Simulation summary

In the lab, unstrained SiO2 (P6222) shows a volume of 13.23 Å³/atom (diffraction). With non-SCC DFTB (tight binding), we obtain for high quartz (SiO₂) ([1-100] axis strained uniaxially by -2.4%) a volume of 12.9 Å³ per atom.

When unstrained Zn3P2 (P42/nmc) is measured, the volume is 18.59 Å³/atom (diffraction). Calculations on alpha-Zn3P2 [P42/nmc] (-1.6% biaxial strain in the (001) plane) with PET-OMAD-S (machine-learned potential) yield a volume of 17.6 Å³ per atom.

With MACE-MPA-0 (machine-learned potential), we obtain for MgNb₂ [P6₃/mmc, No. 194] a volume of 18.3 Å³ per atom.

With LDA, we obtain for HfZrSi₂O₈ [I-4m2, No. 119] (ε_biax = +3% in the (001) plane) a volume of 11.0 Å³ per atom.

Calculations on K₄PI [R-3m, No. 166] with GGA-PBEsol yield a volume of 43.1 Å³ per atom.

With LDA, we obtain for LiPtCdGa [F-43m, No. 216] a volume of 15.1 Å³ per atom.

Experiment gives PtSi (Pnma) at ambient pressure a volume of 14.79 Å³/atom (diffraction). Calculations on PtSi [F-43m] (at 12 GPa) with GGA-PBE yield a volume of 18.5 Å³ per atom.

Calculations on 3R-MoSe2 [R3m] (+1% biaxial strain in the (0001) plane) with LDA yield a volume of 19.9 Å³ per atom.

Measurements on unstrained MoN (P63mc) find a volume of 10.01 Å³/atom (diffraction). Calculations on δ3-MoN ([1-100] axis strained uniaxially by -1%) with PET-MAD-S 1.6 (machine-learned potential) yield a volume of 10.0 Å³ per atom.

Calculations on HfGe2SiO8 [Pmmm] with SevenNet-0 (machine-learned potential) yield a volume of 10.1 Å³ per atom.

Calculations on InGaTe2 [I222] (at 1 GPa) with LDA yield a volume of 26.5 Å³ per atom.

Calculations on MoReSe₄ [P-6m2, No. 187] with PBE+D3(BJ) yield a volume of 19.3 Å³ per atom.

With PBEsol+D3, we obtain for Al₄Se₃S [P3m1, No. 156] a volume of 23.3 Å³ per atom.

Calculations on Zn6S3SeTe2 [P3m1] with Stillinger-Weber (force field) yield a volume of 23.3 Å³ per atom.

With r²SCAN, we obtain for Zr₃CN [R-3, No. 148] ([0001] axis strained uniaxially by -1.6%) a volume of 14.8 Å³ per atom.

With GGA-PBEsol, we obtain for Ge₃N₄ [I-43d, No. 220] a volume of 11.5 Å³ per atom.

With PBE+D3(BJ), we obtain for Nb4S5Se3 [P3m1] a volume of 19.6 Å³ per atom.

Calculations on Cu₃AgCl₄ [P-43m, No. 215] with LDA yield a volume of 19.5 Å³ per atom.

Experimentally, unstrained MnSe (P63mc) has a volume of 24.70 Å³/atom (diffraction). With GGA-PBE, we obtain for MnSe [I-4m2, No. 119] (ε_biax = -1.2% in the (110) plane) a volume of 24.3 Å³ per atom.

With GGA-PBEsol, we obtain for ZrGeTiSiO₈ [I-4m2, No. 119] (P = 10 GPa) a volume of 10.4 Å³ per atom.

With PET-OMAD-S (machine-learned potential), we obtain for Mg₃ZnO₄ [Pm-3m, No. 221] a volume of 9.5 Å³ per atom.

Calculations on BAl₂AsSb₂ [P3m1, No. 156] with GGA-PBE yield a volume of 24.0 Å³ per atom.

With GGA-PBE, we obtain for Au₃Al [Pm-3m, No. 221] a volume of 17.2 Å³ per atom.

Measurements on unstrained CuI (F-43m) find a volume of 29.08 Å³/atom (diffraction). With r2SCAN+D3(BJ), we obtain for CuI [P3m1, No. 156] (ε_biax = -2% in the (0001) plane) a volume of 25.3 Å³ per atom.

Calculations on HfMo₂N₃ [C2/m, No. 12] (C2/m chemical order, 50% hetero-pairs) with PET-MAD-S 1.6 (machine-learned potential) yield a volume of 10.8 Å³ per atom.

Experiment gives BN (P63/mmc) a volume of 9.04 Å³/atom (diffraction). With rVV10, we obtain for BN [P63/mmc] a volume of 9.2 Å³ per atom.

With GGA-PBEsol, we obtain for SrCaTi₂O₆ [P4/mmm, No. 123] a volume of 11.6 Å³ per atom.

Calculations on Zr₃Ge₃N₈ [C2, No. 5] (ε_biax = +1% in the (100) plane) with SevenNet-l3i5 (machine-learned potential) yield a volume of 13.1 Å³ per atom.

Calculations on GeSi₂O₆ [C2, No. 5] (ε_biax = +1% in the (001) plane) with GGA-PBEsol yield a volume of 13.3 Å³ per atom.

Calculations on Sr₂HfTiO₆ [Amm2, No. 38] with GGA-PBE yield a volume of 13.5 Å³ per atom.

With GGA-PBE, we obtain for Hf₄TiCN₄ [R3m, No. 160] ([11-20] axis strained uniaxially by -0.75%) a volume of 11.4 Å³ per atom.

Calculations on GeGa2S4 [R-3m] (at 4 GPa) with rev-vdW-DF2 yield a volume of 17.9 Å³ per atom.